1. Zr4CN (space group Cmmm, No. 65): PET-OMAD-S (machine-learned potential) mean atomic volume 16.1 Å3/atom
2. Nb6RhAu (space group Pm-3): rSCAN mean atomic volume 17.4 Å3/atom
3. KTiF2Br2 (space group P4/mmm, No. 123): r2SCAN meta-GGA mean atomic volume 22.9 Å3/atom
4. C40 tantalum digermanide: vdW-DF3-opt2 mean atomic volume 16.1 Å3/atom; vs observed: volume = 15.79 Å³/atom (diffraction)
5. RbCaBr3 (space group Pm-3m): MS-PBEl mean atomic volume 39.3 Å3/atom
6. KAg2PTe4 (space group I-42m, No. 121): r²SCAN+D4 mean atomic volume 31.7 Å3/atom
7. Pt2B (space group Pnnm): GGA-PBEsol mean atomic volume 12.9 Å3/atom
8. Cs2SrMnBr6 (space group P-3m1, No. 164): GGA-PBEsol mean atomic volume 36.7 Å3/atom
9. Sn9C (space group R3m): GFN1-xTB (tight binding) mean atomic volume 29.4 Å3/atom
10. BaMg3C4N8 (space group R-3m, No. 166): GGA-PBEsol mean atomic volume 12.8 Å3/atom
11. AlB4N3P2 (space group Imm2): MS0 mean atomic volume 9.3 Å3/atom
12. SrCaLi (space group P4/nmm): AM05 mean atomic volume 40.1 Å3/atom
13. KCd2InSe4 (space group I-42m, No. 121): WC (remark: doubtful: it relaxed to a cell whose proportions differ from the given one's by over 8%) mean atomic volume 29.7 Å3/atom
14. ordered CaCu2Se1.5S0.5 (space group Cm, No. 8): PET-MAD-S 1.6 (machine-learned potential) mean atomic volume 19.0 Å3/atom
15. Ta3AlC2 (space group P63/mmc, No. 194), uniaxial [0001] strain of +1%: r2SCAN meta-GGA mean atomic volume 13.3 Å3/atom; vs observed: unstrained Ta3AlC2 (P63/mmc): volume = 13.18 Å³/atom (293 K, diffraction)
16. delafossite silver indium oxide (space group R-3m, No. 166), uniaxial [1-100] strain of -2.4%: rMS-RPBEl mean atomic volume 15.1 Å3/atom; vs observed: unstrained AgInO2 (R-3m): volume = 14.63 Å³/atom (diffraction)